DFT results

We ran revPBE on an atomically thin sheet of WTe2 (under -0.75% of biaxial strain in its plane) and found that its EA is 3.39 eV.

When LiAlO2 (P41212) is measured, the volume is 10.52 Å³/atom (diffraction). When α-LiAlO2 (space group R-3m) is calculated with PBE, the average volume per atom is 8.3 Å³ per atom.